{"compound": "CuScSe2", "space_group": "I-42d, No. 122", "method": "r2SCAN meta-GGA", "calculated band gap [eV]": 1.28}
{"compound": "Fe7Co", "space_group": "P2/m, No. 10", "method": "MEAM (force field)", "volume [Å³/atom]": 11.7}
{"compound": "W4SSe7", "space_group": "P3m1, No. 156", "method": "r2SCAN meta-GGA", "electron effective mass [m_e]": 0.50}
{"compound": "In4AlP4As", "space_group": "Imm2, No. 44", "method": "DFT-LDA", "volume [Å³/atom]": 24.3}
{"compound": "Ga5N2P2As", "space_group": "I-4m2, No. 119", "method": "GGA-PBEsol", "volume [Å³/atom]": 16.7}
{"compound": "MgCd2SnS4", "space_group": "P3m1, No. 156", "method": "PET-OMat-S (machine-learned potential)", "formation energy [eV/atom]": -0.71}
{"compound": "cubic PbTiO3", "space_group": "Pm-3m", "method": "SCAN", "hole mass (harmonic mean over directions) [m_e]": 0.440}
{"compound": "YAgGe", "space_group": "P-62m, No. 189", "system": "-1% uniaxial strain along [11-20]", "method": "SCAN", "remark": "doubtful: the k-mesh, or the interpolation on it, may be too coarse", "density of states within about 0.2 eV of the Fermi level [states/eV per atom]": 0.119}
{"compound": "Rh21Pd6Ni", "space_group": "P4mm, No. 99", "method": "GGA-PBE", "largest spin moment on one atom [μB]": 0.820}
{"compound": "wurtzite gallium(III) arsenide", "method": "HSE06 hybrid DFT", "calculated band gap [eV]": 0.76, "experiment": "GaAs (cubic, F-43m): band gap = 1.42 eV (direct)"}
{"compound": "wurtzite CdTe", "space_group": "P63mc", "method": "GGA-PBE", "remark": "without LO-TO splitting", "highest zone-center phonon [cm-1]": 135, "experiment": "CdTe (F-43m): highest zone-centre phonon = 141 cm⁻¹ (Raman scattering)"}
{"compound": "copper gallium disulfide", "space_group": "P3m1, No. 156", "system": "-3% biaxial strain in the (0001) plane", "method": "r2SCAN meta-GGA", "remark": "doubtful", "density of states within about 0.2 eV of the Fermi level [states/eV per atom]": 0.030}
{"compound": "NbVN2", "space_group": "P-6, No. 174", "system": "-3% biaxial strain in the (0001) plane", "method": "GGA-PBEsol", "strain normal to the (0001) plane [%]": 1.124}
{"compound": "HZO", "space_group": "C2/m, No. 12", "method": "SevenNet-0+D3(BJ) (machine-learned potential)", "volume [Å³/atom]": 14.9}
{"compound": "Zn2SSe", "space_group": "R3m, No. 160", "method": "GGA-PBEsol", "lowest optical phonon at the zone centre (negative if imaginary) [cm⁻¹]": 60.85}
{"compound": "bismuth scandate", "space_group": "R3c, No. 161", "system": "at 5 GPa", "method": "GW (G0W0@PBEsol)", "calculated smallest direct gap [eV]": 4.115}
{"compound": "Ge2SbGaSe5", "space_group": "P3m1", "method": "DFT-LDA", "volume [Å³/atom]": 21.9}
{"compound": "Fe2P-type barium iodide", "method": "PET-OMAD-S+D3(BJ) (machine-learned potential)", "volume [Å³/atom]": 38.0, "experiment": "BaI2 (Pnma): volume = 42.18 Å³/atom (diffraction)"}
{"compound": "Al4ZrC4", "space_group": "P-3m1", "system": "-2% uniaxial strain along [1-100]", "method": "GGA-PBE", "density of states within about 0.4 eV of the Fermi level [states/eV per atom]": 0.118, "energy relative to the unstrained cell [meV/atom]": 4.615, "uniaxial stress, positive in tension [GPa]": -6.104}
{"compound": "HfZr2SiO8", "space_group": "I-4", "system": "on the lattice of HfZr2TiO8", "method": "GGA-PBE", "remark": "doubtful", "hole mass (harmonic mean over directions) [m_e]": 2.304}
{"compound": "Mg3SSeTe", "space_group": "P3m1, No. 156", "method": "GGA-PBEsol", "hole mass (harmonic mean over directions) [m_e]": 0.487, "shear modulus (Hill average) [GPa]": 13.79, "Young's modulus (Hill average) [GPa]": 37.53, "elastic constant C11 [GPa]": 65.61, "elastic constant C12 [GPa]": 37.18}
{"compound": "SnZrGe2Se8", "space_group": "Pmm2", "system": "at 8 GPa", "method": "DFT-LDA", "density of states within about 0.4 eV of the Fermi level [states/eV per atom]": 0.417}
{"compound": "RbAlSiO4", "space_group": "P6_3, No. 173", "method": "SevenNet-l3i5 (machine-learned potential)", "bulk modulus [GPa]": 62}
{"compound": "CdPbO2", "space_group": "P2_1/m, No. 11", "system": "on the lattice of CdSnO2", "method": "HSE06@PBE", "calculated smallest direct gap [eV]": 2.079}
{"compound": "IrSTe", "space_group": "Cm, No. 8", "method": "PET-OMat-S (machine-learned potential)", "remark": "without LO-TO splitting", "highest zone-center phonon [cm-1]": 359}
{"compound": "Ga3AlO6", "space_group": "R3, No. 146", "system": "+1% biaxial strain in the (0001) plane", "method": "GGA-PBE", "lattice constant a [Å]": 5.051, "lattice constant c [Å]": 13.41, "density [g/cm³]": 5.584, "mean distance to the nearest neighbour [Å]": 1.938, "shortest distance from Al to its first shell of neighbours [Å]": 1.910, "longest distance from Al to its first shell of neighbours [Å]": 1.996}
{"compound": "GaAlSb2", "space_group": "P3m1, No. 156", "method": "PET-MAD-S 1.6 (machine-learned potential)", "bulk modulus [GPa]": 51}
{"compound": "LuNi4Sn", "space_group": "F-43m, No. 216", "system": "-0.5% biaxial strain in the (001) plane", "method": "MACE-MPA-0 (machine-learned potential)", "energy relative to the unstrained cell [meV/atom]": 0.276, "mean in-plane stress, positive in tension [GPa]": -0.622}
{"compound": "W4CoCu", "space_group": "R-3m, No. 166", "method": "GGA-PBEsol", "volume [Å³/atom]": 15.7}
{"compound": "TaMo3S8", "space_group": "Imm2", "method": "PBE+D3(BJ)", "density of states within about 0.4 eV of the Fermi level [states/eV per atom]": 0.229}
{"compound": "GaGe", "space_group": "I-4m2, No. 119", "method": "PBEsol+SOC", "volume [Å³/atom]": 18.1}
{"compound": "Heusler Co2VSi", "method": "r2SCAN meta-GGA", "calculated band gap [eV]": 0.00}